InAl4BAs6 (P3m1)
functional: r²SCAN
shear modulus (VRH average): 41.41 GPa
modulus of elasticity (Hill average): 105.1 GPa
elastic stiffness coefficient c11: 129.8 GPa
elastic stiffness coefficient c12: 50.33 GPa
elastic stiffness coefficient c13: 39.56 GPa
elastic stiffness coefficient c33: 165.4 GPa

tetragonal CrV7 (I4/mmm, tetragonal)
functional: MACE-MPA-0 (machine-learned potential)
shear modulus (VRH average): 38.58 GPa
modulus of elasticity (Hill average): 109.0 GPa
elastic stiffness coefficient c11: 257.4 GPa
elastic stiffness coefficient c12: 216.7 GPa
elastic stiffness coefficient c13: 151.8 GPa
elastic stiffness coefficient c33: 316.5 GPa

GdScCu4 (P21/m)
functional: SevenNet-l3i5 (machine-learned potential)
shear modulus (VRH average): 16.82 GPa
modulus of elasticity (Hill average): 47.47 GPa
highest phonon frequency at q = 0 for the cell used in the calculation: 221.7 cm^-1
relative energy vs. Pmna ordering: 0.874 meV atom⁻¹
Poisson's ratio ν_H in the Hill approximation: 0.411
polycrystalline longitudinal sound velocity: 3.870 km/s

tetragonal Al2CdTe4 (P-42m, tetragonal), in the ZnAl2Te4 lattice
functional: DFT-LDA
shear modulus (VRH average): 19.65 GPa
modulus of elasticity (Hill average): 52.03 GPa
elastic stiffness coefficient c11: 68.11 GPa
elastic stiffness coefficient c12: 48.11 GPa
elastic stiffness coefficient c13: 37.89 GPa

tetragonal Al4GaN2As3 (I-4m2, tetragonal)
functional: GGA-PBEsol
shear modulus (VRH average): 51.00 GPa
modulus of elasticity (Hill average): 131.3 GPa
elastic stiffness coefficient c11: 182.7 GPa
elastic stiffness coefficient c12: 61.21 GPa
elastic stiffness coefficient c13: 76.78 GPa

rock-salt SrO (Fm-3m)
functional: r²SCAN
shear modulus (VRH average): 59.95 GPa
modulus of elasticity (Hill average): 148.2 GPa
elastic stiffness coefficient c11: 185.0 GPa
elastic stiffness coefficient c12: 47.93 GPa
elastic stiffness coefficient c44: 54.81 GPa
measured: shear modulus = 58.7 GPa, Young's modulus = 142.3 GPa (300 K, Hill average of single-crystal elastic constants), C11 = 168.2 GPa (single crystal, 240 K), C12 = 45 GPa, C44 = 56 GPa (single crystal, single-crystal ultrasonics)

monoclinic Fe4Pd (C2/m, monoclinic)
functional: EAM (force field)
shear modulus (VRH average): 72.47 GPa
modulus of elasticity (Hill average): 191.7 GPa
Poisson's ratio ν_H in the Hill approximation: 0.322
polycrystalline longitudinal sound velocity: 5.531 km/s
polycrystalline shear wave velocity: 2.832 km/s
Debye temperature from elastic constants: 411.1 K

tetragonal C4H12Br2CuN20 (P4nc, tetragonal), in the C4H12Cl2CuN20 lattice
functional: r2SCAN+D3(BJ)
shear modulus (VRH average): 11.51 GPa
modulus of elasticity (Hill average): 30.54 GPa
elastic stiffness coefficient c11: 43.24 GPa
elastic stiffness coefficient c12: 31.54 GPa
elastic stiffness coefficient c13: 18.61 GPa
elastic stiffness coefficient c33: 42.26 GPa